Computed values

When Fe3Ga (Fm-3m) (on the lattice of Fe3Si) is calculated with PBEsol, the N(E) within ~0.2 eV of EF is 0.850 states/eV per atom, the Fermi-surface average of vF is 2.339 10⁵ m/s, the spin polarization near the Fermi level is -14.72 %, the largest single-site spin moment (m_max) is 2.260 μ_B, the intraband plasma frequency ωp (isotropic average) is 3.942 eV and the ρ0λ averaged over transport directions is 10.28 10⁻¹⁶ Ω m². Experiment gives unstrained Fe3Ga (Fm-3m) an ordered moment of 2.5 μB (for Fe).

When InAg3O2 (Cmme) (pressure: 2 GPa) is calculated with PET-OMat-S (machine-learned potential) (remark: doubtful: it relaxed to a cell whose proportions differ from the given one's by over 8%), the cell volume per atom is 18.8 Å³/atom.

We ran PBEsol on Si9C (Cm) and found that its theoretical density is 2.485 g/cm³, its mean nearest-neighbor separation is 2.175 Å, its cell length a is 12.21 Å, its b is 3.676 Å, its cell length c is 9.061 Å and its conventional unit cell angle β is 119.6 °.

When GaVC2 (P3m1) (biaxially strained by +3.6% in the (0001) plane, cell otherwise fixed) is calculated with PBEsol, the mean nearest-neighbor separation is 1.982 Å.

We ran r2SCAN on ordered SnHf0.5Zr0.5O3 (P4/mmm) (remark: doubtful) and found that its electron band mass is 0.27 m₀.

When 1T-vanadium disulfide is calculated with PBE, the magnetic moment per atom is 0.22 μ_B/atom.

We ran PBEsol on ordered YIn0.5Ga0.5O3 (P-6m2) (+1% biaxial strain parallel to (0001)) and found that its hole effective mass (harmonic mean over directions) is 1.114 m₀, its elastic strain energy is 1.649 meV per atom and its mean in-plane stress σ∥ (positive = tensile) is 2.101 GPa.

When B1 zinc oxide (-1% biaxial strain parallel to (111)) is calculated with TPSS, the theoretical smallest valence-to-conduction band gap at the same k-point is 2.133 eV. When unstrained ZnO (wurtzite, P63mc) is measured, the band gap is 3.2 eV.

We ran HSE06+D3(BJ) on Mg2STe (P3m1) and found that its theoretical E_gap is 2.46 eV.

When Sn4PtSe10 (P-3m1) is calculated with vdW-DF-cx (remark: doubtful: it includes the strain energy of another functional's geometry), the E_form is -0.36 eV per atom.

When Na2HCl (R-3m) (+1% biaxial strain in the (10-10) plane) is calculated with PBEsol+D3(BJ), the theoretical smallest valence-to-conduction band gap at the same k-point is 4.106 eV.

When HfV3O8 (C2/m) is calculated with PBE, the N(E) within ~0.4 eV of EF is 0.522 states/eV per atom, the spin polarization near the Fermi level is 93.63 % and the largest single-site spin moment (m_max) is 1.047 μ_B.

We ran revPBE+D3(BJ) on hexagonal gallium telluride (P6_3/mmc) (remark: doubtful: the gap is so narrow that the bands may be crossed or inverted) and found that its theoretical smallest valence-to-conduction band gap at the same k-point is 0.717 eV. Experiment gives GaTe (P63/mmc) a smallest direct gap of 1.45 eV (film, optical transmission).

We ran PBE on TaNbP2 (Pmm2) (+1.6% uniaxial strain along [010], other dimensions held) and found that its N(E) within ~0.2 eV of EF is 0.173 states/eV per atom, its elastic strain energy is 4.920 meV per atom and its uniaxial stress (+ tensile, − compressive) is 6.208 GPa.

We ran revPBE on Ag9InSb2 (P-6m2) and found that its theoretical E_gap is 0.00 eV.

We ran PBEsol on HfTiN2 (P3m1) and found that its N(E) within ~0.4 eV of EF is 0.347 states/eV per atom.

We ran PBEsol on ordered AlP0.25As0.75 (Cm) and found that its theoretical smallest valence-to-conduction band gap at the same k-point is 1.693 eV.

We ran mBJ on Ge2CO6 (C222) and found that its electron band mass is 0.55 m₀.

We ran r2SCAN+rVV10 on Ti2IrPtSi4 (Pm) (-0.5% uniaxial deformation along [010]) and found that its theoretical E_gap is 0.00 eV.

When VW2CN2 (P3m1) (pressure: 2 GPa) is calculated with r2SCAN, the cell volume per atom is 11.6 Å³/atom.

We ran PBEsol on ordered Zr0.25Ti0.75Si0.75Ge0.25 (Pm) (-1.5% biaxial strain parallel to (010)) and found that its cell length a is 5.002 Å, its b is 3.726 Å, its cell length c is 6.540 Å, its theoretical density is 5.337 g/cm³, its mean nearest-neighbor separation is 2.512 Å and its shortest Si nearest-neighbour distance is 2.404 Å.

We ran rigid-ion Morse (force field) on cubic barium titanate (Pm-3m) (+1.5% uniaxial deformation along [111]) and found that its elastic strain energy is 2.729 meV per atom and its uniaxial stress (+ tensile, − compressive) is 4.529 GPa.

When HfTi2Mo3N6 (P3m1) (+1.6% biaxial strain in the (0001) plane, other dimensions held) is calculated with r2SCAN, the N(E) within ~0.4 eV of EF is 0.406 states/eV per atom, the elastic strain energy is 10.04 meV per atom and the mean in-plane stress σ∥ (positive = tensile) is 9.819 GPa.

We ran WC on LuIn3O6 (R3) (remark: doubtful: it includes the strain energy of another functional's geometry) and found that its E_form is -2.10 eV per atom.